Na3BiO4 in P2/c by DFT-r2SCAN => electronic permittivity 3.64, ionic permittivity 7.13, refractive index 1.91, birefringence 0.215, reflectance below the gap 0.097, electronic polarisability 11.6 Å³ per formula unit
C10H8ClCuN2S in P-1 by r2SCAN and r2SCAN+rVV10 => electronic permittivity 3.73, ionic permittivity 0.76, refractive index 1.93, birefringence 0.281, reflectance below the gap 0.101, electronic polarisability 28.3 Å³ per formula unit
Sr3CaSe4 in P4/mmm by r2SCAN and r2SCAN+rVV10 => electronic permittivity 4.81, ionic permittivity 6.09, refractive index 2.19, birefringence 0.002, reflectance below the gap 0.140, electronic polarisability 31.3 Å³ per formula unit
Y11Nb3O24 in P1 by DFT-r2SCAN => electronic permittivity 4.27, ionic permittivity 19.1, refractive index 2.07, birefringence 0.061, reflectance below the gap 0.121, electronic polarisability 63.3 Å³ per formula unit
CdCN3H6I3 in Cc by r2SCAN and r2SCAN+rVV10 => electronic permittivity 3.37, ionic permittivity 2.98, refractive index 1.84, birefringence 0.092, reflectance below the gap 0.087, electronic polarisability 27.4 Å³ per formula unit
CsCoCl3·2H2O in Pcca by DFT-HSE06 => electronic permittivity 2.69, refractive index 1.64, birefringence 0.090, reflectance below the gap 0.059, electronic polarisability 15.7 Å³ per formula unit
Bi4Sb2S9 in C2/c by r2SCAN and r2SCAN+rVV10 => electronic permittivity 10.0, ionic permittivity 23.6, refractive index 3.17, birefringence 0.221, reflectance below the gap 0.270, electronic polarisability 74.5 Å³ per formula unit
AgAlGe2O6 in C2/c by DFT-r2SCAN => electronic permittivity 3.09, ionic permittivity 4.41, refractive index 1.76, birefringence 0.052, reflectance below the gap 0.076, electronic polarisability 13.5 Å³ per formula unit
yavapaiite-type BaTi(PO4)2 by DFT-HSE06 => electronic permittivity 3.11, refractive index 1.76, birefringence 0.058, reflectance below the gap 0.077, electronic polarisability 16.4 Å³ per formula unit
elpasolite Cs2KCrF6 by r2SCAN+U and HSE06 => electronic permittivity 2.25, ionic permittivity 4.08, refractive index 1.50, birefringence 0.000, reflectance below the gap 0.040, electronic polarisability 12.7 Å³ per formula unit
α-ZnCl2 by DFT-HSE06 => electronic permittivity 2.91, refractive index 1.71, birefringence 0.029, reflectance below the gap 0.068, electronic polarisability 6.69 Å³ per formula unit [experiment: refractive index 1.713 (α, at 589 nm, higher of two principal indices)]
PtScF6 in P-1 by DFT-HSE06 => electronic permittivity 2.64, refractive index 1.62, birefringence 0.089, reflectance below the gap 0.057, electronic polarisability 9.34 Å³ per formula unit
MgRhF5 in C2/c by DFT-HSE06 => electronic permittivity 2.44, refractive index 1.56, birefringence 0.149, reflectance below the gap 0.048, electronic polarisability 6.95 Å³ per formula unit
double perovskite Sr2InReO6 by DFT-HSE06 => electronic permittivity 4.52, refractive index 2.13, birefringence 0.044, reflectance below the gap 0.130, electronic polarisability 17.0 Å³ per formula unit
Ca3WO6 in P21/c by DFT-r2SCAN => electronic permittivity 4.04, ionic permittivity 19.9, refractive index 2.01, birefringence 0.038, reflectance below the gap 0.113, electronic polarisability 15.4 Å³ per formula unit
BiGaGeO5 in C2/c by DFT-r2SCAN => electronic permittivity 4.62, refractive index 2.15, birefringence 0.062, reflectance below the gap 0.133, electronic polarisability 12.8 Å³ per formula unit, highest polar longitudinal frequency 808 cm-1
CsLiCl2 in C2/c by r2SCAN and r2SCAN+rVV10 => electronic permittivity 2.48, ionic permittivity 3.11, refractive index 1.58, birefringence 0.018, reflectance below the gap 0.050, electronic polarisability 9.13 Å³ per formula unit
KMgPO4·H2O in Pmn21 by DFT-HSE06 => electronic permittivity 2.39, refractive index 1.55, birefringence 0.029, reflectance below the gap 0.046, electronic polarisability 8.23 Å³ per formula unit
CaScF5 in Immm by DFT-r2SCAN => electronic permittivity 2.08, refractive index 1.44, birefringence 0.035, reflectance below the gap 0.033, electronic polarisability 7.03 Å³ per formula unit, highest polar longitudinal frequency 669 cm-1
PrBi2O4Cl in P4/mmm by DFT-HSE06 => electronic permittivity 4.92, refractive index 2.22, birefringence 0.164, reflectance below the gap 0.143, electronic polarisability 19.1 Å³ per formula unit
CsVBr3 in P63/mmc by DFT-HSE06 => electronic permittivity 3.30, refractive index 1.82, birefringence 0.090, reflectance below the gap 0.084, electronic polarisability 16.0 Å³ per formula unit
CsAsOF4 in P21/c by DFT-HSE06 => electronic permittivity 2.14, refractive index 1.46, birefringence 0.036, reflectance below the gap 0.035, electronic polarisability 7.79 Å³ per formula unit
TiAuIn in F-43m by DFT-HSE06 => electronic permittivity 22.6, refractive index 4.76, birefringence 0.000, reflectance below the gap 0.426, electronic polarisability 13.0 Å³ per formula unit
Mn6OF11 in Cm by r2SCAN+U and HSE06 => electronic permittivity 2.71, ionic permittivity 5.43, refractive index 1.65, birefringence 0.210, reflectance below the gap 0.060, electronic polarisability 19.9 Å³ per formula unit
LiFeSi2O6 in C2/c by DFT-HSE06 => electronic permittivity 3.18, refractive index 1.78, birefringence 0.037, reflectance below the gap 0.079, electronic polarisability 10.5 Å³ per formula unit
AgRuO3 in R-3c by r2SCAN and HSE06 => electronic permittivity 8.96, refractive index 2.99, birefringence 0.691, reflectance below the gap 0.249, electronic polarisability 11.0 Å³ per formula unit, highest polar longitudinal frequency 673 cm-1
SnS in Cmc21 by DFT-HSE06 => electronic permittivity 11.5, refractive index 3.39, birefringence 0.148, reflectance below the gap 0.296, electronic polarisability 9.16 Å³ per formula unit [experiment: SnS (Pnma): electronic permittivity 14 (single crystal, along c, 300 K, oscillator fit to polarised far-infrared reflectivity); SnS (orthorhombic): refractive index 3.6 (single crystal, infrared, extrapolated to zero wavelength, excluding lattice and free-carrier parts, infrared reflection)]
AgSiP in R3m by DFT-r2SCAN => electronic permittivity 11.8, ionic permittivity 0.63, refractive index 3.44, birefringence 0.139, reflectance below the gap 0.302, electronic polarisability 11.6 Å³ per formula unit
InRhO3 in Pnma by DFT-r2SCAN => electronic permittivity 8.55, ionic permittivity 12.5, refractive index 2.92, birefringence 0.068, reflectance below the gap 0.240, electronic polarisability 9.43 Å³ per formula unit
PdP2 in C2/c by DFT-r2SCAN => electronic permittivity 18.5, ionic permittivity 1.34, refractive index 4.30, birefringence 0.291, reflectance below the gap 0.388, electronic polarisability 10.3 Å³ per formula unit
rocksalt SrPo by r2SCAN and r2SCAN+rVV10 => electronic permittivity 6.16, ionic permittivity 4.82, refractive index 2.48, birefringence 0.000, reflectance below the gap 0.181, electronic polarisability 11.9 Å³ per formula unit
Ba3In4O9 in R32 by DFT-r2SCAN (remark: has imaginary modes) => electronic permittivity 4.31, refractive index 2.07, birefringence 0.048, reflectance below the gap 0.122, electronic polarisability 30.9 Å³ per formula unit, highest polar longitudinal frequency 678 cm-1